With WC, we obtain for Au3 V4 (P6/mmm) a calculated band gap Eg of 0.0 eV.

With HSE12s, we obtain for CsCl-type AlRu a calculated band gap Eg of 0.0 eV. When AlRu (Pm-3m) is measured, the band gap is 0 eV (metallic, no gap).

With PBEsol, we obtain for Hg1 Pd1 Ti4 (P4/mmm) (fixed Zr4PdHg cell) a lowest optical-branch frequency at the BZ center (negative for an imaginary mode) of 41.35 cm⁻¹.

Calculations on Hg1 Mn1 S2 (P3m1) with SevenNet-0 (machine-learned potential) yield an atomic volume of 25 Å3/atom.

Calculations on K1 P2 Pd2 (I4/mmm) with r²SCAN yield a density of states within about 0.2 eV of the Fermi energy of 0.433 states/eV per atom, an isotropically averaged Drude plasma energy of 5.075 eV, a free-carrier plasma energy in the ab plane of 6.158 eV, an intraband plasma energy for polarisation parallel to the c axis of 1.197 eV, a direction-averaged ρλ of 13.58 10⁻¹⁶ Ω m² and a ρλ perpendicular to the c-axis of 9.236 10⁻¹⁶ Ω m².

Calculations on ordered BeZn2SeTe1.5S0.5 (Cm) with PET-OMat-S (machine-learned potential) yield a Hill shear modulus of 30.07 GPa, an E_VRH of 76.20 GPa, a maximum zone-centre vibrational frequency of the computational cell of 517.9 cm⁻¹, an excess enthalpy over a mechanical mixture of P3m1 BeZn2SeTe2 and P3m1 BeZn2SeS2 of 4.119 meV atom⁻¹, a Voigt-Reuss-Hill Poisson ratio ν_VRH of 0.267 and a vL (polycrystal) of 4.355 km s⁻¹.

Calculations on ordered Mg0.5Zn0.5O (P3m1) ((0001) in-plane biaxial strain of +1%) with r2SCAN0 yield a calculated Eg (direct) of 4.354 eV. Experiment gives Mg0.5Zn0.5O (alloy, P63mc) a band gap of 4.5 eV (film).

Calculations on AgCuIn2SeSTe2 (P1) with MACE-MPA-0 (machine-learned potential) yield a formation enthalpy of -0.4 eV atom⁻¹.

With r²SCAN, we obtain for Ba1 Hf1 O6 Pb1 Zr1 (Cm) a density ρ of 8.056 g/cm^3, an average distance from each atom to its closest neighbor of 2.162 Å, a lattice parameter a of 10.22 Å, a b lattice parameter of 5.900 Å, a length of lattice vector c of 5.959 Å and a β (conventional cell) of 125.4 degrees.

With HSE06, we obtain for P2 Sb2 Ta1 Ti3 (P3m1) an atomic volume of 18 Å3/atom.

With r²SCAN, we obtain for Co1 Cu1 Ga1 Sc1 (F-43m) (remark: doubtful: a missing or small moment may come from starting with too little spin, or none) an intrinsic resistivity at 300 K of 34 μΩ cm.

Calculations on Ag1 Al4 Rh1 Y2 (Amm2) with PET-OMAD-S (machine-learned potential) yield an atomic volume of 19 Å3/atom.

With r²SCAN, we obtain for Ge1 I1 Na1 O6 (P312) (remark: without LO-TO splitting) a maximum zone-center phonon frequency (no LO-TO splitting) of 720 cm⁻¹.

With PBEsol, we obtain for O3 Pt1 Sr1 (Imma) ((100) in-plane biaxial strain of -1%) a calculated Eg (direct) of 0.241 eV.

With GW (G₀W₀@PBE), we obtain for K2PtS2 (Cmc21) a calculated Eg (direct) of 3.066 eV.

Calculations on Ge2 Ti2 V1 Zr1 (P-4m2) with HSE06 yield a formation enthalpy of -0.5 eV atom⁻¹.

With LDA, we obtain for Ag2 Ca1 (Imma) ((010) in-plane biaxial strain of +1.5%) a density of states within about 0.2 eV of the Fermi energy of 0.357 states/eV per atom, a ΔE vs. the undeformed cell of 4.379 meV atom⁻¹ and an average in-plane stress (tensile positive) of 2.048 GPa.

With PET-OMat-S (machine-learned potential), we obtain for Cs2Pb2Br3Cl3 (Cm) a formation enthalpy of -1.6 eV atom⁻¹.

Calculations on Ag1 Au4 In1 (C2/m) (ε_[001] = +1.6%, uniaxial) with PET-OMAD-S (machine-learned potential) (remark: without LO-TO splitting) yield a maximum zone-center phonon frequency (no LO-TO splitting) of 153 cm⁻¹.

With HSE06, we obtain for Al5AsSb4 (R3m) (at 6 GPa) a volume change of -8.169 %.

With HISS, we obtain for ordered ScZr0.5Ti0.5In (P-3m1) a calculated band gap Eg of 0.0 eV.

With r²SCAN, we obtain for Cd1 K1 Na1 S2 (I-4m2) an effective mass of electrons of 0.27 m0.

Calculations on TaW2Si6 (C222) with HISS yield a density of states within about 0.2 eV of the Fermi energy of 0.190 states/eV per atom.

Calculations on Pt3 Zr5 (P-4m2) with r²SCAN yield a density of states within about 0.2 eV of the Fermi energy of 0.696 states/eV per atom.

Calculations on B4 Mo1 Ta2 Zr1 (Pmm2) with PBEsol yield a density of states within about 0.2 eV of the Fermi energy of 0.211 states/eV per atom, a Hill shear modulus of 203.7 GPa, an E_VRH of 488.7 GPa, a Voigt-Reuss-Hill Poisson ratio ν_VRH of 0.200, a vL (polycrystal) of 7.070 km s⁻¹ and an aggregate shear-wave velocity VS of 4.331 km s⁻¹.

With LDA, we obtain for NaCl-type InSe (ε_[001] = +3%, uniaxial) a calculated band gap Eg of 0.0 eV. Measurements on unstrained InSe (phase not stated) find a band gap of 1.32 eV (0 K).

Calculations on S4 Se6 Sn4 Ti1 (P3m1) with r2SCAN+D3(BJ) yield an atomic volume of 24 Å3/atom.

With PET-OMAD-S (machine-learned potential), we obtain for ordered Hg0.2Zn0.8Se0.2Te0.8 (Cm) ((001) in-plane biaxial strain of +0.75%) (remark: without LO-TO splitting) a maximum zone-center phonon frequency (no LO-TO splitting) of 205 cm⁻¹.

Calculations on ZnNiH3 (Pm-3m) with HSE06 yield a density of states within about 0.2 eV of the Fermi energy of 0.136 states/eV per atom.

Calculations on As1 Hg1 I3 Zn2 (Pm) with sX-LDA yield a calculated Eg (direct) of 1.344 eV.

Calculations on CaPb2F6 (Immm) with PBEsol yield a formation enthalpy of -2.9 eV atom⁻¹.

Calculations on B1 Nb1 Se1 (R-3m) (+1.5% strain along the [1-100] axis, no transverse cell relaxation) with HSE06+D3(BJ) yield a calculated band gap Eg of 0.0 eV.